* niobium monoarsenide (No. 109), at 10 GPa: PET-OMAD-S (machine-learned potential) elastic stiffness c44 85.20 GPa, Poisson's ratio (Voigt–Reuss–Hill average) 0.312, isotropic aggregate VP 6.087 km s⁻¹, transverse sound velocity vt of the polycrystalline aggregate 3.181 km s⁻¹, θD from elastic constants 418.2 K [lab value: NbAs (Weyl semimetal phase, I41md) at ambient pressure: Debye temperature = 450 K (single crystal, calorimetric, thermal relaxation calorimetry)]
* MoNbN2 (No. 194): PET-OMat-S (machine-learned potential) elastic stiffness c44 247.0 GPa, Poisson's ratio (Voigt–Reuss–Hill average) 0.224, isotropic aggregate VP 8.610 km s⁻¹, transverse sound velocity vt of the polycrystalline aggregate 5.133 km s⁻¹, θD from elastic constants 770.9 K